Task: estimate the PBE result for niobium phosphide (I41md) (+2% biaxial strain in the (001) plane).
Answer: volume 16.3 Å³/atom

Task: estimate the PBE+D3 result for GeSiO4 (P21/c) (+2.25% uniaxial strain along [001], other dimensions held).
Answer: hole mass (harmonic mean over directions) 1.361 m_e

Task: estimate the optB86b-vdW result for HgZnSiSe2S2 (P-4) (+3% biaxial strain in the (110) plane).
Answer: electron effective mass 0.19 m_e

Task: estimate the r2SCAN+D3(BJ) result for zinc metasilicate (R3m).
Answer: volume 10.2 Å³/atom
Measurements on ZnSiO3 (C2/c) find a volume of 11.05 Å³/atom (diffraction).

Q: What does LDA give for SnGe3 (tin germanide) (C2/m)?
A: The volume is 25.4 Å³/atom.

Task: estimate the r²SCAN result for HAuO2 (Pmn21) (remark: doubtful: the cell's symmetry or starting geometry may have kept it from a lower structure).
Answer: density 9.493 g/cm³, mean distance to the nearest neighbour 1.415 Å, lattice constant a 3.588 Å, lattice constant b 4.386 Å, lattice constant c 5.113 Å and mean distance from the Au site to its 6 nearest neighbours 2.203 Å

Task: estimate the revPBE+D3(BJ) result for SnCdO2 (tin cadmium oxide) (Cm) (Cm order with 33% unlike pairs) (remark: doubtful: it includes the strain energy of another functional's geometry).
Answer: energy relative to the Cm order with 100% unlike pairs 96.52 meV/atom

Q: What does PBE give for Fe2Ni (Fmmm)?
A: The lattice constant a is 3.512 Å, the lattice constant b is 3.519 Å, the lattice constant c is 11.10 Å, the density is 8.251 g/cm³ and the mean distance to the nearest neighbour is 2.486 Å.

Task: estimate the PBEsol result for CaCoSi2O6 pyroxene (+2% uniaxial strain along [010]).
Answer: largest spin moment on one atom 2.607 μB, energy relative to the unstrained cell 1.483 meV/atom and uniaxial stress, positive in tension 2.405 GPa
As measured, unstrained CaCoSi2O6 (C2/c) has an ordered moment of 3.3 μB (for Co, neutron powder diffraction).

Task: estimate the r²SCAN result for Sr2FeO3Cl (P4/nmm) (no spin) (remark: doubtful: it includes the strain energy of another functional's geometry).
Answer: energy relative to the ferromagnetic start 1676 meV per Fe atom

Q: What does PBE+D3(BJ) give for Re2S3Se (P3m1)?
A: The bulk modulus is 50 GPa.

Task: estimate the r²SCAN result for GaAlNAs (R3m) (+0.5% uniaxial strain along [0001]).
Answer: density of states within about 0.2 eV of the Fermi level 0.129 states/eV per atom

Q: What does SCAN give for Ta3NbC2 (tantalum niobium carbide) (P2/m)?
A: The density of states within about 0.4 eV of the Fermi level is 0.279 states/eV per atom.

Task: estimate the PBEsol result for YScGaN3 (yttrium scandium gallium nitride) (P3m1) (-1.2% biaxial strain in the (0001) plane).
Answer: strain normal to the (0001) plane 0.638 %

Q: What does PBE+D3 give for strontium lanthanum gallate (I4mm) (-1.5% biaxial strain in the (110) plane)?
A: The electron effective mass is 0.68 m_e.

Q: What does TPSS give for bismuth antimonate (P-4m2) (at 8 GPa) (remark: doubtful)?
A: The density of states within about 0.2 eV of the Fermi level is 0.166 states/eV per atom.

Q: What does LDA give for Ge4N4OS (Cm) (-3% biaxial strain in the (001) plane)?
A: The energy relative to the unstrained cell is 16.58 meV/atom and the mean in-plane stress, positive in tension is -6.033 GPa.

Q: What does HSE06@PBE give for CsBrF (I4/mmm)?
A: The calculated band gap is 3.84 eV.

Task: estimate the PBEsol result for KNaSe (potassium sodium selenide) (P4/nmm) (on the lattice of NaAgSe).
Answer: mean distance to the nearest neighbour 2.771 Å and mean distance from the K site to its 4 nearest neighbours 2.951 Å

Task: estimate the GFN1-xTB (tight binding) result for TaWMo2S8 (tantalum tungsten molybdenum sulfide) (Pmm2) (-0.8% uniaxial strain along [001]).
Answer: density of states within about 0.4 eV of the Fermi level 0.307 states/eV per atom, energy relative to the unstrained cell 0.570 meV/atom and uniaxial stress, positive in tension -1.315 GPa

Q: What does HSE06@PBE give for BaSnN2C2S2Cl2 (Pm) (+0.8% biaxial strain in the (001) plane) (remark: doubtful: the step to a band edge, which was taken from another method's bands, may not hold here)?
A: The calculated smallest direct gap is 3.715 eV.

Task: estimate the LDA result for fluorite-type CoSi2 (Fm-3m) (+3% uniaxial strain along [110]) (remark: without LO-TO splitting).
Answer: highest zone-center phonon 362 cm-1

Task: estimate the PBEsol result for NiIr intermetallic (Pm-3m) (at 1.5 GPa).
Answer: lattice constant a 2.897 Å, density 17.14 g/cm³ and mean distance to the nearest neighbour 2.508 Å

Task: estimate the r2SCAN+D3(BJ) result for W2Mo2SSe7 (Pm) (+1.5% biaxial strain in the (001) plane).
Answer: hole mass (harmonic mean over directions) 0.783 m_e, energy relative to the unstrained cell 6.439 meV/atom and mean in-plane stress, positive in tension 3.439 GPa

Task: estimate the PET-OMat-S (machine-learned potential) result for Ti2TaAlC2 (titanium tantalum aluminum carbide) (P63/mmc).
Answer: elastic constant C44 121.3 GPa

Task: estimate the PBEsol result for aluminium phosphide (P63mc) (on the lattice of AlAs) (remark: without LO-TO splitting).
Answer: highest zone-center phonon 377 cm-1

Q: What does HSEsol give for NiBr2 (P-3m1)?
A: The calculated band gap is 3.06 eV.
In experiments on NiBr2 (R-3m), the band gap is 3.5 eV (single crystal, 100 K, photoconductivity).

Q: What does PBE give for Mg3P2 (P-3m1) (+1% biaxial strain in the (0001) plane) (remark: doubtful: the cell isn't fully relaxed)?
A: The volume is 20.5 Å³/atom.
As measured, unstrained Mg3P2 (Pn-3m) has a volume of 20.75 Å³/atom (diffraction).

Task: estimate the PBE+D3(BJ) result for indium(III) arsenide (P4/nmm).
Answer: formation energy 0.02 eV/atom
Measurements on InAs (ZnS type, F-43m) find a formation enthalpy of -57.7 kJ/mol (298 K).

Q: What does PET-MAD-S 1.6+D3(BJ) (machine-learned potential) give for BiSbSeTe2 (R3m) (+1.2% uniaxial strain along [0001])?
A: The volume is 31.9 Å³/atom.

Task: estimate the PBEsol result for Ni6Si2Ge (P-6) (at 5 GPa) (remark: doubtful: the k-mesh, or the interpolation on it, may be too coarse).
Answer: lattice constant a 6.370 Å, lattice constant c 2.748 Å and longest distance from Ni to its first shell of neighbours 2.748 Å

Task: estimate the SevenNet-0 (machine-learned potential) result for PbCd2SeTe2 (Cm).
Answer: volume 37.2 Å³/atom